Calculated properties

Formula & Space group & Case & Functional & Remark & Result & observed \\
\hline
tetragonal Ta$_{2}$AuAl(110) surface & P4mm & thickness t = 8.0 Å & GGA-PBEsol & - & γ$_{surf}$ 2.09 J m⁻² & - \\
rhombohedral SnSi$_{8}$C(11-20) surface & R3m & thickness t = 7.5 Å & GGA-PBEsol & - & D(E) averaged from about 0.2 eV below to about 0.2 eV above E$_{F}$ 0.271 states/eV per atom & - \\
orthorhombic HgZn$_{2}$S$_{3}$(110) surface & Cmc2$_{1}$ & thickness t = 7.6 Å & HSE06 hybrid DFT & - & γ$_{surf}$ 0.30 J m⁻² & - \\
rhombohedral Po (polonium) & R-3m & (10-10) facet, thickness t = 8.2 Å & HSE06 hybrid DFT & - & calculated VBM–CBM gap 0.00 eV & bulk Po (β, simple rhombohedral, R-3m): band gap = 0 eV (metallic, no gap) \\
tetragonal Ti$_{2}$Ru$_{3}$Ga & P4/mmm & - & optPBE-vdW & doubtful: it includes the strain energy of another functional's geometry & E$_{f}$ -0.65 eV per atom & - \\
Ba3In4Ge2 & C2/m & (010) surface, 9.5 Å film & HISS & doubtful: it includes the strain energy of another functional's geometry & γ$_{surf}$ 0.70 J m⁻² & - \\
hexagonal diamond Si & P63/mmc & Ag substituting for Si, 1 in 48 & GGA-PBEsol & doubtful & total spin moment per cell 0.264 μB; largest local magnetic moment (spin contribution) 0.019 μB & - \\
cubic W (tungsten) & Im-3m & - & EAM (force field) & - & cell volume per atom 15.8 Å³ per atom & volume = 15.85 Å³/atom (diffraction) \\
hexagonal La$_{3}$MnGaS$_{7}$ & P6$_{3}$ & P replacing S (site 1 of 3), substitution level 1/14 & r2SCAN meta-GGA & not the ground state & total spin moment per cell 9 μB; largest local magnetic moment (spin contribution) 4.216 μB & - \\
tetragonal Y$_{3}$Au$_{2}$Al & P4/mmm & - & HSE06 hybrid DFT & - & K$_{0}$ 79 GPa & - \\
tetragonal Sc$_{3}$Rh$_{2}$Pt(101) surface & P4/mmm & thickness t = 9.1 Å & HSE12 & - & calculated VBM–CBM gap 0.00 eV & - \\
tetragonal IrO$_{2}$ (iridium oxide) & P4$_{2}$/mnm & Se replacing Ir, dopant: Se, 12.5% & GGA-PBEsol & - & D(E) averaged from about 0.4 eV below to about 0.4 eV above E$_{F}$ 0.462 states/eV per atom & - \\
rhombohedral AuBi$_{2}$Sb & R-3m & - & r2SCAN meta-GGA & - & D(E) averaged from about 0.4 eV below to about 0.4 eV above E$_{F}$ 0.446 states/eV per atom & - \\
tetragonal Y$_{5}$Ru$_{4}$Ga & P4/mmm & neutral missing Y atom (14-fold site), 40-atom supercell, referenced to the pure elements & r2SCAN+SOC & doubtful: it includes the strain energy of another functional's geometry & formation enthalpy 3.38 eV & - \\
cubic Mg$_{8}$SiSn$_{3}$ & Pm-3m & Bi replacing Sn, substitution level 1/6 & DFT-LDA & doubtful: it includes the strain energy of another functional's geometry & substitution energy 0.09 eV & - \\
rocksaline MgMoN$_{2}$ & - & Au replacing Mo, substitution level 1/8 & DD-RSH-CAM & - & total spin moment per cell 1 μB; largest local magnetic moment (spin contribution) 0.342 μB & - \\